Simulation summary

Compound & Space group & System & Functional & Remark & Result & experiment \\
\hline
Ba4HfO6 & R-3c & lattice fixed to that of Sr4HfO6 & DFT (PBE) & - & average nearest-neighbor distance ⟨dNN⟩ 2.286 Å; avg. 1NN shell distance (Ba site) 2.689 Å & - \\
CsSrF3 (cesium strontium fluoride) & Pm-3m & - & PET-OMat-S+D3(BJ) (machine-learned potential) & - & volume 22 A^3/atom & - \\
La2RuMnO6 & Fm-3m & - & DFT-LDA & - & formation energy from the elements -2.6 eV atom⁻¹ & - \\
GaAl3N4 & P3m1 & - & PBE+D3(BJ) & - & calculated Eg^dir 3.508 eV & Al0.75Ga0.25N (alloy, wurtzite, P63mc): band gap = 5.25 eV (film, 300 K, deep-UV photoluminescence) \\
MnFePd2 & I-4m2 & - & WC & - & magnetic moment 0.1 μ_B/atom & - \\
LiLaPbP2 & Pmmm & - & PET-OMat-S (machine-learned potential) & - & wavenumber of the lowest-lying optical phonon at the Brillouin zone centre (negative if imaginary) -39.71 cm-1 & - \\
K2NaNb3S9 & P3m1 & - & MACE-MPA-0+D3(BJ) (machine-learned potential) & without LO-TO splitting & ω_max(Γ) 468 cm-1 & - \\
KCo3F10 & Pma2 & - & PBE+U & - & formation energy from the elements -2.3 eV atom⁻¹ & - \\
Li3Ag3Sn2 & Pmm2 & under biaxial strain of -1.5% in the (001) plane & DFT (PBE) & - & lattice parameter a 4.706 Å; unit-cell edge length b 6.043 Å; cell parameter along the c axis 5.088 Å; ρ_calc 6.677 g/cm^3; average nearest-neighbor distance ⟨dNN⟩ 2.876 Å; minimum first-shell distance around Li 2.860 Å & - \\
RuRh & P-3m1 & - & DFT (PBE) & - & N(E) within ~0.2 eV of EF 1.073 states/eV per atom; ⟨vF⟩ 4.329 10⁵ m/s; ħω_p (directional average) 7.270 eV; unscreened plasma energy in the basal plane 7.736 eV; c-axis Drude plasma frequency 6.236 eV; bulk resistivity × MFP, directional mean 5.060 10⁻¹⁶ Ω m² & - \\
Ga3SbAs2 & P3m1 & - & PET-OMat-S (machine-learned potential) & - & Voigt–Reuss–Hill shear modulus 32.92 GPa; modulus of elasticity (Hill average) 81.66 GPa; C11 99.51 GPa; C12 30.69 GPa; C13 25.17 GPa; C33 110.4 GPa & - \\
MgCd4ZnS6 & P3m1 & under biaxial strain of -1.2% in the (10-10) plane & DFT (r2SCAN) & - & hole effective mass mh* harmonically averaged over directions 0.539 m_0; strain energy 2.061 meV atom⁻¹; mean in-plane stress (negative in compression) -1.059 GPa & - \\
TaNbB2 & Amm2 & uniaxial [100] strain of +3% & DFT (PBEsol) & - & volume 11 A^3/atom & - \\
Hf2ZrBC2 & P3m1 & uniaxial [0001] strain of +1% & PET-OMAD-S (machine-learned potential) & - & strain energy 1.144 meV atom⁻¹; applied uniaxial stress (σ > 0 for tension) 2.773 GPa & - \\
YAlO3 (yttrium orthoaluminate) & Cm & - & DFT (PBE) & - & calculated bandgap 3.4 eV & - \\
W2MoS4Se2 & P3m1 & uniaxial [0001] strain of -2% & DFT-LDA & - & calculated Eg^dir 1.427 eV & - \\
anatase (titanium dioxide) & - & uniaxial [001] strain of -1% & DFT (PBE) & - & calculated bandgap 2.1 eV & unstrained TiO2 (anatase, I41/amd): band gap = 3.2 eV \\
Ni7Si4 & P-6m2 & - & revPBE & - & N(E) within ~0.4 eV of EF 0.481 states/eV per atom & - \\
NaSmS2 & P4/mmm & - & PET-OMat-S (machine-learned potential) & - & Voigt–Reuss–Hill shear modulus 33.52 GPa; modulus of elasticity (Hill average) 84.85 GPa; C11 96.37 GPa; C12 44.53 GPa; C13 21.94 GPa; C33 183.6 GPa & - \\
K2AgBiI6 & Fm-3m & - & revPBE & - & calculated Eg^dir 1.538 eV & - \\
Hf3ZrO8 & P1 & - & SevenNet-l3i5+D3(BJ) (machine-learned potential) & - & formation energy from the elements -3.6 eV atom⁻¹ & - \\
CdAl11 & Amm2 & - & RPBE & - & volume 17 A^3/atom & - \\
MgAl2ZrO6 & R32 & at 6 GPa & DFT (PBE) & - & ΔV/V -2.970 % & - \\
CoVSe4 & Cmmm & pressurized to 10 GPa & BLYP & - & N(E) within ~0.2 eV of EF 0.892 states/eV per atom & - \\